Computed values

LiAg2Cd(110) surface [Fm-3m], 6.9 Å slab; GGA-PBE (remark: doubtful); DOS within ~0.2 eV of EF 0.376 states/eV per atom
Cs3KPt2C4 [P3m1]; GGA-PBE (remark: doubtful: the cell and its end members may not have kept one structure); formation energy referenced to the P-3m1 phases of Cs2PtC2 and K2PtC2 13.46 meV atom⁻¹
hieratite (K2SiF6), (110) face, 5.7 Å slab; GGA-PBEsol; average distance from each atom to its closest neighbor 1.921 Å; height difference between the highest and lowest nuclei in the film 4.954 Å; min. internuclear distance 1.685 Å
CaAgCoAs2 [I-4m2]; GGA-PBEsol (remark: not the ground state); DOS within ~0.2 eV of EF 0.751 states/eV per atom; electron spin polarization in an energy window around EF -49.51 %; largest local spin magnetic moment μ_spin 0.841 Bohr magnetons
V2W2MoC3N2 [Cm], substitutional sulfur impurity at the carbon site (next to 2 Mo, 1 V and 3 W), with 16.7% sulfur; r²SCAN; lattice constant a 12.32 Å; b 2.898 Å; c-axis lattice parameter 5.698 Å; average distance from the dopant site to its 6 nearest neighbors 2.276 Å; volume change per atom 4.315 %
Si3GeO8 [C2], substitutional aluminum impurity at the silicon site (site 1 of 2), site fraction 1/12; r²SCAN; lattice constant a 7.112 Å; b 7.103 Å; c-axis lattice parameter 6.928 Å; average distance from the dopant site to its 4 nearest neighbors 1.734 Å; volume change per atom 1.786 %
RbFe2Bi2 [I4/mmm], (101) surface, 3.5 Å film; GGA-PBE; total magnetic moment per atom 1.05 μ_B/atom
TiSnSe4 [P-3m1], neutral missing selenium atom (next to 3 Ti), 24-atom simulation cell; DFT-LDA; DOS within ~0.4 eV of EF 0.402 states/eV per atom
MgZnCl4 [P2/m], isolated sheet, 2-layer; PBEsol+D3(BJ); me* 0.62 m_0
WS2 [P6_3/mmc], isolated sheet, 3-layer; HSE06@PBE; computed band-gap energy 1.63 eV; vs measured: WS2 (2H monolayer, P63/mmc): optical gap 2.02 eV (monolayer, film, 80 K, photoluminescence)
PbMgSe2 [R-3m]; PBE0; computed band-gap energy 1.99 eV
GeCrTe3 [R-3], isolated sheet, 1 ML; r2SCAN+D3(BJ); IP 5.13 eV